DFT results

Calculations on vacancy-ordered double perovskite PtCs$_2$Cl$_6$ (Fm$\bar{3}$m) with r2SCAN yield an electron effective mass m* of 0.92 mₑ. Calculations on ordered Al$_{0.75}$Ga$_{0.25}$P (P$\bar{4}$3m) with revPBE (remark: doubtful: it includes the strain energy of another functional's geometry) yield a ΔE$_{mix}$ vs. F$\bar{4}$3m AlP and F$\bar{4}$3m GaP of 2.101 meV per atom. Calculations on ScLaSb (I4/mmm) with PBEsol yield a formation enthalpy of -0.91 eV per atom. Calculations on a (100) slab of ordered NbAs$_{0.5}$P$_{0.5}$ (Pmm2) (t$_{film}$ = 5.1 Å) with PET-OMAD-S (machine-learned potential) yield a surface energy γ of 2.47 J m⁻². Calculations on Zn$_3$S$_2$Se (P3m1) with LDA yield a calculated largest energy gap near the Fermi level of 1.366 eV and a calculated occupied-unoccupied gap of 1.366 eV. Calculations on Bi$_2$KCsO$_6$ (Fm$\bar{3}$m) with revPBE yield a volume per atom of 17.1 Å3/atom. With HSEsol, we obtain for a neutral In interstitial in ScInSi2O7 (C2) (33-atom cell) a calculated largest energy gap near the Fermi level of 1.969 eV, a calculated occupied-unoccupied gap of 1.116 eV, a net spin magnetization integrated over the cell of 1 Bohr magnetons and a largest on-site spin moment of 0.075 Bohr magnetons. Calculations on a (010) slab of RuTiO$_4$ (Cmmm) (t$_{film}$ = 13.2 Å) with PBEsol yield an average distance from each atom to its closest neighbor of 1.907 Å, a z$_{max}$ − z$_{min}$ of the slab's atomic positions of 12.45 Å and a closest atom–atom distance of 1.794 Å. Experiment gives Ag2GeS3 (Cmc21) a smallest direct gap of 2.13 eV (powder, UV-vis diffuse reflectance). With HSE06@PBE, we obtain for Ag$_2$GeS$_3$ (Cmc2$_1$) a calculated direct gap E$_g$,dir of 1.664 eV. Calculations on W$_2$V$_2$S$_7$Se (Pm) with LDA+SOC (remark: doubtful: it includes the strain energy of another functional's geometry) yield a formation enthalpy of -0.97 eV per atom. Calculations on Co incorporated on the In sublattice in spinel In$_2$FeS$_4$ (dopant: Co, 25%) with PBEsol (remark: doubtful: the smearing may have much effect on the result) yield a net spin magnetization integrated over the cell of 7.919 Bohr magnetons. Calculations on a neutral O monovacancy (next to 1 Mg and 3 Zn) in ordered Mg$_{0.5}$Zn$_{0.5}$O (P3m1) (relative to the pure elements, supercell of 36 atoms) with MACE-MPA-0 (machine-learned potential) yield a formation enthalpy of 4.69 eV. Calculations on a (100) slab of ordered Si$_{0.5}$Ge$_{0.5}$C (P$\bar{4}$m2) (H-passivated thin film, t = 4.7 Å) with LDA yield an ionization potential (IP) of 5.05 eV. Calculations on a (100) slab of beta-NaFeO2-type MgSiN$_2$ (t$_{film}$ = 13.2 Å) with MACE-MPA-0 (machine-learned potential) yield a surface energy γ of 2.03 J m⁻². With PET-OMat-S (machine-learned potential), we obtain for PtNiZn2 (Pmmm) a G$_{VRH}$ of 62.18 GPa and an isotropic Young's modulus in the Voigt–Reuss–Hill (VRH) scheme of 164.9 GPa. Calculations on NbTaScLuO$_8$ (P2) with mBJ yield an electron effective mass m* of 3.01 mₑ. With PBEsol, we obtain for a neutral Si monovacancy in WGeSi (I4mm) (relative to the pure elements, supercell of 27 atoms) a formation enthalpy of 2.06 eV. Calculations on Cu incorporated on the Mg sublattice in ordered Mg$_{0.25}$Zn$_{0.75}$O (P3m1) (site fraction 1/4) with PW91 (remark: doubtful: it includes the strain energy of another functional's geometry) yield an energy of substitution of 5.17 eV. With PBEsol, we obtain for Ru incorporated on the Ir sublattice in IrSb$_3$ (Im$\bar{3}$) (site fraction 1/8) (remark: doubtful) a net spin magnetization integrated over the cell of 0.175 Bohr magnetons and a largest on-site spin moment of 0.057 Bohr magnetons. With LDA, we obtain for a (001) slab of trirutile-type Ta$_2$MgO$_6$ (t$_{film}$ = 13.8 Å) an electron affinity of 5.21 eV. With WC, we obtain for VHfN$_2$ (P3m1) ((0001) biaxial strain, ε$_∥$ = +2.4%) a density of states within about 0.4 eV of the Fermi energy of 0.554 states/eV per atom. Calculations on a neutral Ge-on-Si antisite (site 2 of 2) in ordered Ge$_{0.5}$Si$_{2.5}$N$_4$ (I$\bar{4}$) (relative to the pure elements, supercell of 28 atoms) with PBEsol (remark: doubtful: it includes the strain energy of another functional's geometry) yield a formation enthalpy of 2.39 eV. Calculations on ordered GaSe$_{0.5}$S$_{0.5}$ (R3m) with PBE+D3(BJ) yield a calculated largest energy gap near the Fermi level of 1.142 eV and a calculated occupied-unoccupied gap of 1.142 eV. Calculations on the (11-20) surface of CoFe (P-6m2) (7.4 Å film) with PBE (remark: doubtful) yield a density of states within about 0.2 eV of the Fermi energy of 2.590 states/eV per atom. With PBEsol, we obtain for Pt2Ni3 (C2/m) a density of states within about 0.2 eV of the Fermi energy of 1.467 states/eV per atom, a spin polarization near E$_F$ of -56.53 % and a largest on-site spin moment of 0.672 Bohr magnetons. With PBE, we obtain for a sheet of CdTeMoO$_6$ (P$\bar{4}$2$_1$m) (N = 2 layers) an electron affinity of 5.20 eV. Calculations on neutral interstitial Hf in BiPtHf (I4mm) (27 atoms/cell) with r2SCAN yield a density of states within about 0.4 eV of the Fermi energy of 0.582 states/eV per atom. Calculations on In incorporated on the Mg sublattice in ordered Mg$_{0.5}$Cd$_{0.5}$Te (R3m) (biaxially strained by -2% in the (0001) plane ({111} in cubic notation), substituted fraction 1/7) with PBEsol (remark: doubtful) yield an energy of substitution of 1.87 eV. Calculations on a (11-20) film of GaAl2Sb3 (about 9 Å thick ({110} on the underlying cubic axes)) with HSE06@PBE yield an ionization potential (IP) of 5.05 eV. With PBEsol, we obtain for Al$_2$In$_2$Se$_5$S (C2) an average distance between S and its 4 nearest neighbours of 2.538 Å and an average distance between Se and its 4 nearest neighbours of 2.653 Å. With PBE, we obtain for SnGe$_2$SiO$_8$ (P2) a bulk elastic modulus of 218 GPa. With SevenNet-0 (machine-learned potential), we obtain for ordered Sr$_{0.5}$Ca$_{0.5}$F$_2$ (P4/mmm) a volume per atom of 15.4 Å3/atom.